Simulation summary

Compound & Space group & System & Theory & Volume per atom [A^3/atom] & measured \\
\hline
rhombohedral SrAu2Al & R-3m, #166 & - & DFT (LDA) & 22.6 & - \\
monoclinic NiS6F2 & C2/m, #12 & - & r²SCAN+rVV10 & 18.6 & - \\
trigonal InAl2As2Sb & P3m1, #156 & - & DFT-PBEsol & 26.6 & - \\
tetragonal SnSi3 & P-4m2, #115 & uniaxial strain ∥ [100]: +3% & DFT (LDA) & 23.4 & - \\
cubic HfRuIrTl & F-43m, #216 & - & r²SCAN+rVV10 & 16.9 & - \\
cubic La7In & Fm-3m, #225 & - & HISS & 36.3 & - \\
monoclinic niobium diarsenide (NbAs2) & C2/m, #12 & biaxial ε∥ = +1.5%, (100) plane & PET-OMat-S (machine-learned potential) & 19.0 & unstrained NbAs2 (C2/m): volume = 18.01 Å³/atom (295 K, diffraction) \\
monoclinic Mg4ZnS3Se2 & Cm, #8 & - & DFT-r2SCAN & 23.4 & - \\
rhombohedral calcium dichloride (CaCl2) & R-3m, #166 & - & r²SCAN+D4 & 27.5 & CaCl2 (Pnnm): volume = 28.09 Å³/atom (diffraction) \\
Y2BiO2 & I4/mmm & -1.2% biaxial strain in the (100) plane & SevenNet-l3i5 (machine-learned potential) & 20.5 & - \\
RbCaSbI6 & P312 & - & SG4 & 49.0 & - \\
monoclinic K4Pt2SeS3 & C2, #5 & - & DFT-PBEsol & 24.3 & - \\